* Mn3Ge2O10 [Cm]: DFT (r2SCAN) mean atomic volume 12.2 A^3/atom
* Nb10O23 [C2/m], (201) surface: DFT (r2SCAN) surface energy γ 0.76 J m⁻²
* MoBe2 [P63/mmc], (20-23) surface: DFT (r2SCAN) surface energy γ 3.29 J m⁻²
* Sr2Pd2Pt [Immm]: DFT (r2SCAN) total magnetic moment per atom 0.00 μB/atom
* Hf2TiO6 [P21/c], (31-1) surface: DFT (r2SCAN) non-dissociative H2 adsorption energy with the r2SCAN functional -0.16 eV
* NaHfTi2N4 [R-3m]: DFT (r2SCAN) total magnetic moment per atom 0.00 μB/atom
* Ca3Sc2Si3O12 (calcium scandium silicate) [Ia-3d]: DFT (r2SCAN) G 81 GPa, E 205 GPa
* VO2Br [P21/m]: hybrid DFT (HSE06) computed band gap Eg 2.55 eV
* Mg3Se2S [I-4m2], (100) surface: r2SCAN+rVV10 surface energy γ 0.67 J m⁻²
* Ni3Al5S [R-3m]: DFT (r2SCAN) mass density 4.19 g/cm³, decomposition energy (negative if stable) 121 meV atom⁻¹, atomization energy per atom 4.51 eV per atom, total DOS at the Fermi energy 0.35 per eV per atom
* CsAgHfTe2S [P21/m], (10-1) surface: r2SCAN+rVV10 ionization potential 1.55 eV
* Zn8B12O25 [Cm]: r2SCAN+rVV10 self-trapped electron level depth 1.23 eV, electron self-trapping energy 0.34 eV, energy level below the CBM of an electron self-trapped on Zn 1.23 eV
* MgTi36InSi16N18 [Amm2]: DFT (r2SCAN) mass density 4.76 g/cm³, decomposition energy (negative if stable) 81 meV atom⁻¹, atomization energy per atom 5.92 eV per atom, total DOS at the Fermi energy 0.34 per eV per atom
* BaFe7Sc15InS32 [Cm]: DFT (r2SCAN) mean atomic volume 21.3 A^3/atom
* TlHf2GeTe2 [P63/mmc]: r2SCAN+rVV10 ΔHf -0.75 eV per atom
* ZnMoTeO6 [P21212]: r2SCAN+D4 ΔHf -1.71 eV per atom
* CsNdTe2 [R-3m]: r2SCAN+rVV10 B0 29 GPa
* Dy2Ru2Sn [C2/c], (11-1) surface: RPBE Ead of N using RPBE -0.85 eV
* cubic calcium metasilicate perovskite [Pm-3m]: DFT (r2SCAN) total magnetic moment per atom 0.00 μB/atom
* LaScW2N6 [C2/c]: hybrid DFT (HSE06) computed minimum direct energy gap 3.40 eV, computed band-gap energy (incl. SOC) 3.13 eV, mass density 7.35 g/cm³, decomposition energy (negative if stable) -12 meV atom⁻¹
* BiVWO7 [P-1], (001) surface: band alignment in G0W0 (on r2SCAN's bands) G₀W₀ ionisation potential (IP) 10.17 eV, electron affinity χ of the lowest-energy surface from G_0W_0 6.90 eV
* Tl32BiO3(PO4)(P2O7)7 [P3m1]: DFT (r2SCAN) total magnetic moment per atom 0.00 μB/atom
* Rh2HfSn [I4/mmm], (100) surface: DFT (r2SCAN) surface energy γ 1.76 J m⁻²
* Sb2Te3 (antimony(III) telluride) [C2/m]: rev-vdW-DF2 mean atomic volume 33.0 A^3/atom; vs experimental value: Sb2Te3 (R-3m): volume = 31.97 Å³/atom (302 K, diffraction)